At the vdW-DF-C09 level, SnGeS₂Se₂ [Pm, monoclinic] shows a calculated smallest valence-to-conduction band gap at the same k-point of 0.374 eV.
At the revPBE level, InAlSb₂ [P3m1, trigonal] shows a calculated smallest valence-to-conduction band gap at the same k-point of 0.510 eV.
At the r2SCAN level, Na₂Mg₂SbAs [Pmma, orthorhombic] shows a calculated smallest valence-to-conduction band gap at the same k-point of 1.601 eV.
In the lab, bulk AlSb (zincblende, F-43m) shows a smallest direct gap of 2.22 eV (298 K, electroreflectance). According to HSE06@PBE, the (11-20) surface of wurtzite AlSb [P63mc] (6.5 Å film) has a calculated smallest valence-to-conduction band gap at the same k-point of 1.425 eV.
According to PBE, the (11-20) surface of HgZnSeTe [P3m1] (8.6 Å film) has a calculated smallest valence-to-conduction band gap at the same k-point of 1.124 eV.
At the PBEsol level, RbKS₃ (100) [Cmc2₁, orthorhombic] (14.7 Å thick) shows a calculated smallest valence-to-conduction band gap at the same k-point of 1.346 eV.
According to rVV10, the (11-20) surface of CdHgTe2 [R3m] (9.2 Å film) has a calculated smallest valence-to-conduction band gap at the same k-point of 0.840 eV.
At the PBE0@PBE level, the (001) surface of GeSiO4 [P21/c] (4.7 Å film) shows a calculated smallest valence-to-conduction band gap at the same k-point of 7.035 eV.
At the HSE06@PBE level, a sheet of ZnGeCl6 [C2] (2 layers) shows a calculated smallest valence-to-conduction band gap at the same k-point of 3.972 eV.
When bulk MgCu2O3 (Pmmn) is measured, the band gap is 1.0 eV. At the LDA level, the (100) facet of güggenite (MgCu₂O₃) (8.0 Å thick) shows a calculated smallest valence-to-conduction band gap at the same k-point of 0.234 eV.
At the PBEsol level, β-Y₂Si₂O₇ (110) [C2/m, monoclinic] (16.1 Å thick) shows a calculated smallest valence-to-conduction band gap at the same k-point of 4.290 eV.
According to PBE+D3, CaGaGeH [P3m1, trigonal] has a calculated smallest valence-to-conduction band gap at the same k-point of 0.764 eV.